TiHfPbSrO₆ (space group I4̄) | SevenNet-0+D3(BJ) (machine-learned potential) | atomic volume 13.0 Å3/atom
CsCl-type ruthenium monosilicide | PET-OMat-S (machine-learned potential) | atomic volume 12.7 Å3/atom
tetragonal potassium hydrogen difluoride | GGA-PBEsol | atomic volume 13.3 Å3/atom [lab value: volume 13.68 Å³/atom (diffraction)]
B3C6P2N (space group P1) | PET-OMAD-S (machine-learned potential) | atomic volume 7.4 Å3/atom
RuNiGeSi (space group Pmn21) | GGA-PBEsol | atomic volume 13.3 Å3/atom
spinel magnesium orthosilicate | MACE-MPA-0 (machine-learned potential) | atomic volume 9.8 Å3/atom [lab value: volume 9.36 Å³/atom (diffraction)]
GaSc2BN4 (space group Aem2) | MACE-MPA-0 (machine-learned potential) | atomic volume 11.0 Å3/atom
NbTaLi₂O₆ (space group R3) | r²SCAN | atomic volume 10.5 Å3/atom